[LAK] bcc Fe (#229): volume = 12.5 Å³/atom; vs measured: volume = 11.84 Å³/atom (diffraction)
[GGA-PBE] Ga2Al2P3As (Amm2), +1.2% uniaxial strain along [010]: volume = 21.7 Å³/atom
[GGA-PBEsol] PbAl2ZrO6 (#123): volume = 10.1 Å³/atom
[PET-OMat-S (machine-learned potential)] YScIn2N4 (#25), -0.8% uniaxial strain parallel to [100]: volume = 13.0 Å³/atom
[GGA-PBE] WTiO4 (#65), -2% (010) biaxial strain: volume = 10.7 Å³/atom
[PET-OMat-S (machine-learned potential)] HfTaNbN3 (P21/m): volume = 11.2 Å³/atom
[PET-MAD-S 1.6 (machine-learned potential)] ordered Sn0.5Ge2.5N4 (#216), +0.8% uniaxial strain parallel to [001]: volume = 10.5 Å³/atom
[PET-OMAD-S+D3(BJ) (machine-learned potential)] In3GaTe2Se2 (#156), +0.8% (0001) biaxial strain: volume = 29.2 Å³/atom
[GGA-PBEsol] TlPbClI2 (P4/mmm), at 4.5 GPa: volume = 36.5 Å³/atom
[DFT-LDA] V2WGe6 (#21): volume = 14.2 Å³/atom
[MACE-MPA-0 (machine-learned potential)] ordered InAs0.5Sb0.5 (#156): volume = 32.9 Å³/atom
[GGA-PBE] Mg2SnSiN4 (#7): volume = 12.5 Å³/atom
[r2SCAN+D3(BJ)-ATM] Sn3Ge3N8 (Imm2): volume = 11.5 Å³/atom
[PET-OMat-S (machine-learned potential)] Nb5C2N3 (R-3m): volume = 11.2 Å³/atom
[rev-vdW-DF2] ReMoTe4 (#187): volume = 25.6 Å³/atom
[MACE-MPA-0 (machine-learned potential)] W2MoO9 (#164), +1.2% (0001) biaxial strain: volume = 14.5 Å³/atom
[DFT-LDA] Y3Al2 (P42/mnm), +2.4% uniaxial strain along [001]: volume = 24.5 Å³/atom
[GFN1-xTB (tight binding)] ordered AlP0.5As0.5 (#160), -1.2% (11-20) biaxial strain: volume = 21.1 Å³/atom
[r²SCAN] CdZn2O3 (P63mc), +0.8% uniaxial strain along [0001]: volume = 13.2 Å³/atom
[GGA-PBEsol] ordered CdS0.6Se0.4 (#160), pressure: 4 GPa: volume = 24.6 Å³/atom
[PET-MAD-S 1.6 (machine-learned potential)] Sc2Mg (#194): volume = 24.5 Å³/atom
[MACE-MPA-0 (machine-learned potential)] HgSiN2 (#156), -2.4% (11-20) biaxial strain: volume = 12.3 Å³/atom
[PET-MAD-S 1.6 (machine-learned potential)] Cs2Pb2Cl3I3 (#115), pressure: 3 GPa: volume = 39.1 Å³/atom
[MACE-MPA-0 (machine-learned potential)] GeTiO3 (#38): volume = 12.5 Å³/atom